Simulation summary

At the r²SCANh level, Au2GaAlS4 in P2/m shows a formation energy from the elements of -0.7 eV per atom.
According to r2SCAN, B-niobia has a mean atomic volume of 12 Å³/atom. Measurements on it find a volume of 11.91 Å³/atom (diffraction).
According to isotropic Eliashberg theory in r²SCAN, trigonal Tc3N in P-3m1, no. 164 (spin-orbit: if heavy) has a r2SCAN superconducting transition temperature from isotropic Eliashberg theory including any spin-orbit correction of 6.6 K.
According to r2SCAN, hexagonal Y3Zr2In3 in P63/mcm, no. 193 has a mean atomic volume of 27 Å³/atom.
At the r2SCAN level, trigonal gold (Au) in P-3c1, no. 165 shows a D_calc of 18.42 g/cm^3, an energy relative to competing phases of 21 meV atom⁻¹, an E_coh per atom of 3.40 eV per atom and a DOS at EF of 0.29 per eV per atom. In the lab, Au (Fm-3m) shows a density of 19.3 g/cm³ (pure) and a cohesive energy of 3.82 eV per atom (heat of atomization).
At the HSE06 level, tetragonal Rb2MgH4 in I4/mmm, no. 139 shows a mean atomic volume of 17 Å³/atom.
According to r2SCAN, trigonal Zr4Al2C5 in P-3m1, no. 164 (spin-orbit: if heavy) has a minimum over directions of the phonon-limited resistivity ρ at 300 K (r2SCAN, with SOC correction if any) of 57.83 μΩ cm, a resistivity along the most resistive direction divided by that along the least resistive (r²SCAN, any spin-orbit correction included) of 3.32, a Ziman resistivity ρe-ph at T = 77 K (r²SCAN plus SOC correction, if any) of 7.67 μΩ cm, a temperature coefficient of resistivity (TCR) due to electron-phonon scattering at 300 K of 0.432 % per K, a r2SCAN Drude scattering time τ of electrons at 300 K, including any SOC correction of 5.4 fs and a ħω_p (r2SCAN, incl. any SOC correction) of 3.48 eV.
At the r2SCAN level, apatite-type Pb3Y2Si3O12 shows a D_calc of 6.38 g/cm^3, an energy relative to competing phases of -25 meV atom⁻¹ and an E_coh per atom of 6.04 eV per atom.
At the r²SCAN, at 300 K with vibrations level, CaNiO3 in Cmcm shows an equilibrium volume at 300 K (r2SCAN + phonons) of 10.08 Å³/atom.
According to r²SCAN+U, trigonal MnGe(BO3)2 in P312, no. 149 has a D_calc of 4.37 g/cm^3 and an energy relative to competing phases of 103 meV atom⁻¹.
At the r2SCAN level, monoclinic HgZn2PdO4 in P2/m, no. 10 shows a bulk modulus K of 37 GPa.
According to r²SCAN+U, tetragonal Ba2CuO3 in P42/mmc, no. 131 has a mean atomic volume of 17 Å³/atom.